Simulation summary

When ZrVB4 (Immm) is calculated with MACE-MPA-0 (machine-learned potential), the formation energy is -0.77 eV/atom.

When monoclinic Nb3Co5Ni3 (Cm) is calculated with DFT (PBE), the formation energy is -0.14 eV/atom.

We ran DFT (PBEsol) on orthorhombic In2ScSbSe3Te3 (Imm2) and found that its formation energy is -0.45 eV/atom.

When orthorhombic HfMoSi (Pnma) is calculated with DFT (PBE) (remark: doubtful: it includes the strain energy of another functional's geometry), the formation energy is -0.71 eV/atom.

We ran LAK on MgCdIn4S8 (F-43m) (remark: doubtful: it includes the strain energy of another functional's geometry) and found that its formation energy is -1.03 eV/atom.

We ran PET-OMat-S (machine-learned potential) on tetragonal WMoSi4 (P4/mmm) and found that its formation energy is -0.41 eV/atom.

When monoclinic Fe3Co2Ni7 (P2/m) is calculated with DFT (PBEsol), the formation energy is -0.07 eV/atom.

In the lab, TiO (NaCl type, Fm-3m) shows a formation enthalpy of -517 kJ/mol. We ran MACE-MPA-0 (machine-learned potential) on ε-TiO and found that its formation energy is -2.52 eV/atom.

When hexagonal Mg4AsBr3Cl2 (P-62m) is calculated with SCAN, the formation energy is -1.54 eV/atom.

We ran MACE-MPA-0 (machine-learned potential) on monoclinic Hf3ZrSe7Te (Cm) (remark: doubtful: it includes the strain energy of another functional's geometry) and found that its formation energy is -1.27 eV/atom.

When WMoN2 (P63/mmc) is calculated with DFT (PBEsol), the formation energy is -0.56 eV/atom.

We ran DFT-LDA on hexagonal MoVS2Se2 (P-6m2) (remark: doubtful: it includes the strain energy of another functional's geometry) and found that its formation energy is -0.89 eV/atom.

We ran DFT (PBE) on ZrTiN (Cmmm) and found that its formation energy is -1.28 eV/atom.

When Ge3Sn (P3m1) is calculated with PBEsol+D3(BJ) (remark: doubtful: it includes the strain energy of another functional's geometry), the formation energy is 0.06 eV/atom.

When monoclinic SnGe5 (C2/m) is calculated with DFT-LDA (remark: doubtful: it includes the strain energy of another functional's geometry), the formation energy is 0.04 eV/atom.

In the lab, ZnTe (F-43m) shows a formation enthalpy of -28.1 kcal/mol (298 K). When wurtzite ZnTe (P63mc) is calculated with DFT (r2SCAN) (remark: doubtful: it includes the strain energy of another functional's geometry), the formation energy is -0.56 eV/atom.

We ran DFT (r2SCAN) on monoclinic CaBAs (C2/m) and found that its formation energy is 0.15 eV/atom.

When BaSr3Hg2Bi4 (Cm) is calculated with MACE-MPA-0 (machine-learned potential), the formation energy is -0.67 eV/atom.

We ran PET-OMat-S (machine-learned potential) on CoNiSi2 (Pmc21) and found that its formation energy is -0.51 eV/atom.

When Ge2HfSi3N8 (Pm) is calculated with DFT (PBEsol) (remark: doubtful), the formation energy is -0.87 eV/atom.

We ran DFT (PBE) on Sr4Fe2NiPtO12 (I4/mmm) and found that its formation energy is -1.72 eV/atom.

When tetragonal CoRhAg2Cu4 (P4/nmm) is calculated with DFT-LDA (remark: doubtful: it includes the strain energy of another functional's geometry), the formation energy is 0.23 eV/atom.

Experiment gives SiO2 (P3121) a formation enthalpy of -910.9 kJ/mol, or -3.147 eV/atom (298 K, Kubaschewski thermochemical tables). When SiO2 (I-4) is calculated with DFT (PBE), the formation energy is -2.69 eV/atom.

When GeSb2SeTe3 (R3m) is calculated with rVV10 (remark: doubtful: it includes the strain energy of another functional's geometry), the formation energy is -0.12 eV/atom.